PBE run on Gd2GaAsS2 [P-3m1, trigonal] finished: volume = 25 Å³/atom
PBE run on NaFeCoAs2 [P21/m] finished: volume = 19 Å³/atom
r2SCAN run on PrNiTeO6 [C2] finished: volume = 13 Å³/atom
r2SCAN run on Sc2Pd3Sn3 [P63/mcm, hexagonal] finished: volume = 20 Å³/atom
r²SCAN+rVV10 run on Rb3TlO3 [C2/m, monoclinic] finished: volume = 22 Å³/atom
HSEsol run on Cs3Sn3SiCl13 [R3] finished: volume = 38 Å³/atom
r²SCAN+rVV10 run on Cs3TlF4 [I4/mmm] finished: volume = 25 Å³/atom
r2SCAN run on MnBe2 [Fd-3m, cubic] finished: volume = 9 Å³/atom
r²SCAN+rVV10 run on Li4TiS4 [C2, monoclinic] finished: volume = 19 Å³/atom
r2SCAN run on silver(III) fluoride [Fd-3m, cubic] finished: volume = 21 Å³/atom
r2SCAN run on SrCeN2 [Pmm2, orthorhombic] finished: volume = 17 Å³/atom; vs observed: SrCeN2 (R-3m): volume = 17.00 Å³/atom (diffraction)
r²SCAN+D4 run on germanium monoarsenide [R3m, rhombohedral] finished: volume = 23 Å³/atom